DFT results

Compound & Symmetry & System & Functional & Remark & Result & expt. \\
\hline
Hf₂SiO & R3̄m, rhombohedral & - & DFT (LDA) & doubtful & electronic DOS in a window of about ±0.2 eV centered on the Fermi energy 0.237 states/eV per atom & - \\
La₂BiFeO₆ (lanthanum bismuth iron oxide) & P6̄m2, hexagonal & - & RPBE & - & net magnetization 0.47 μB/atom & - \\
K2NaScF6 & P4/mmm & +0.8% biaxial strain in the (110) plane & DFT-PBE & - & atomic volume 16.3 Å³ per atom & unstrained K2NaScF6 (Fm-3m): volume 15.20 Å³/atom (diffraction) \\
tungstenite (WS₂) & P6₃/mmc, hexagonal & - & DFT (LDA) & - & wavenumber of the lowest-lying optical phonon at the Brillouin zone centre (negative if imaginary) 28.37 cm-1 & - \\
L21 NbRu₂Al & - & - & RPBE & - & ΔEf -0.68 eV atom⁻¹ & - \\
ordered GaAs₀.₂Sb₀.₈ & R3m, rhombohedral & - & WC & - & ΔEf -0.14 eV atom⁻¹ & - \\
ZnBi₂O₆ (zinc bismuth oxide) & Pmn2₁, orthorhombic & +1.2% [010] uniaxial strain & DFT-PBE & - & cell length a 7.980 angstrom; b lattice parameter 5.918 angstrom; c lattice constant 5.386 angstrom; ρ_calc 7.564 g/cc; average distance from each atom to its closest neighbor 2.104 angstrom; shortest center-to-vertex distance in the Bi coordination polyhedron 2.114 angstrom & - \\
Zr2N2S & P-3m1 & -2.4% biaxial strain in the (11-20) plane & HSE06@PBE & - & calculated Eg 1.68 eV & Zr2N2S (P63/mmc): optical gap 2.9 eV (film, nanostructure, 99 nm, ellipsometry) \\
Ni₃Cu₃Sn₂ intermetallic & Amm2, orthorhombic & - & LAK & - & electronic DOS in a window of about ±0.2 eV centered on the Fermi energy 0.537 states/eV per atom & - \\
AuScSe₂ (gold scandium selenide) & P3m1, trigonal & - & PET-MAD-S 1.6 (machine-learned potential) & - & ΔEf -1.05 eV atom⁻¹ & - \\
V₂O₂Se & I4₁md, tetragonal & at 4.5 gigapascals & DFT-PBEsol & - & electronic DOS in a window of about ±0.2 eV centered on the Fermi energy 0.844 states/eV per atom & - \\
Y₄AsO₄Cl & P2/m, monoclinic & - & DFT (r2SCAN) & - & calculated direct gap Eg,dir 1.584 eV & - \\
Cd₄GeS₆ & Cc, monoclinic & - & PET-OMat-S+D3(BJ) (machine-learned potential) & - & ΔEf -0.63 eV atom⁻¹ & - \\
InAlN2 & P3m1 & - & DFT-PBEsol & - & harmonic mean of the directional hole effective masses 0.400 m_0 & - \\
InGaPSb & Pm & - & PBEsol+D3 & - & atomic volume 26.9 Å³ per atom & - \\
ScBN₂ & R3m, rhombohedral & keeping the AlBN₂ lattice & DFT-PBE & - & average distance from each atom to its closest neighbor 1.616 angstrom; average of the 4 shortest interatomic distances from the Sc site 1.903 angstrom & - \\
Li₂SnWO₆ (lithium tin tungsten oxide) & P4/m, tetragonal & - & AM05 & doubtful & harmonic mean of the directional hole effective masses 1.701 m_0 & - \\
HfTi2SiO8 & Pm & +1.5% uniaxial strain along [010] & DFT (LDA) & - & atomic volume 10.1 Å³ per atom & - \\
ordered PbS₀.₅Se₀.₅ & - & two-dimensional crystal, uniaxial strain εxx = +1%, x ∥ shortest lattice vector & vdW-DF-cx & doubtful & E_vac − E_VBM 4.43 eV & - \\
Hf3SnO8 & Amm2 & - & DFT-PBEsol & - & atomic volume 11.0 Å³ per atom & - \\
hexagonal LuSi₂ & - & ε_biax = +0.5% in the (0001) plane & PBE+D3 & - & atomic volume 17.8 Å³ per atom & unstrained LuSi2 (P6/mmm): volume 16.44 Å³/atom (diffraction) \\
CuRu₂P₂I₂ & F4̄3m, cubic & -1% [111] uniaxial strain & DFT-PBE & doubtful & mean strain normal to the load axis 0.294 % & - \\
L12 Pt₃Ag & Pm3̄m, cubic & - & DFT-PBEsol & - & atomic volume 15.3 Å³ per atom & volume 14.83 Å³/atom (diffraction) \\
Sr2CrN3 & P-1 & at 3 GPa & DFT (r2SCAN) & doubtful & harmonic mean of the directional hole effective masses 2.960 m_0 & - \\
ordered Ga₀.₅Al₀.₅P₀.₅Sb₀.₅ & I4̄m2, tetragonal & - & DFT (r2SCAN) & - & ρ_calc 4.227 g/cc; average distance from each atom to its closest neighbor 2.472 angstrom; cell length a 8.201 angstrom; c lattice constant 11.65 angstrom & - \\
ordered Zr₀.₇₅Ti₀.₂₅O₂ & Amm2, orthorhombic & at 4 gigapascals & DFT (r2SCAN) & - & atomic volume 10.8 Å³ per atom & - \\
Hf₂ZrS₆ (hafnium zirconium sulfide) & P3̄m1, trigonal & +1.5% [11̄00] uniaxial strain, lateral dimensions fixed & HSE06@PBE & - & calculated direct gap Eg,dir 2.519 eV & - \\
zinc-blende InP & - & ε_biax = +3% in the (001) plane & CHGNet 0.3.0 (machine-learned potential) & without LO-TO splitting & highest optical phonon frequency at Γ 208 cm-1 & unstrained InP (zinc blende, F-43m): highest zone-centre phonon 305 cm⁻¹ (single crystal, 300 K, Raman scattering) \\
InBPAs & R3m, rhombohedral & - & DFT (LDA) & - & electronic DOS in a window of about ±0.2 eV centered on the Fermi energy 0.287 states/eV per atom; mean carrier speed at the Fermi energy 6.694 10⁵ m/s; elastic constant C11 192.2 GPa; elastic constant C12 61.78 GPa; elastic constant C13 21.64 GPa; elastic constant C33 63.54 GPa & - \\
Cd3ZnS3Se & Pm & +2.25% uniaxial strain along [010] & DFT-PBEsol & - & calculated direct gap Eg,dir 1.075 eV & - \\
wurtzite ZnO & - & -1.2% [0001] uniaxial strain & DFT (r2SCAN) & without LO-TO splitting & highest optical phonon frequency at Γ 545 cm-1 & ZnO (P63mc): highest zone-centre phonon 552 cm⁻¹ (the silent B1 mode, at 10 K, by inelastic neutron scattering, on a single crystal) \\
Ga₂NAs & P3m1, trigonal & keeping the Ga₂NP lattice & WC & - & electronic DOS in a window of about ±0.2 eV centered on the Fermi energy 0.123 states/eV per atom & - \\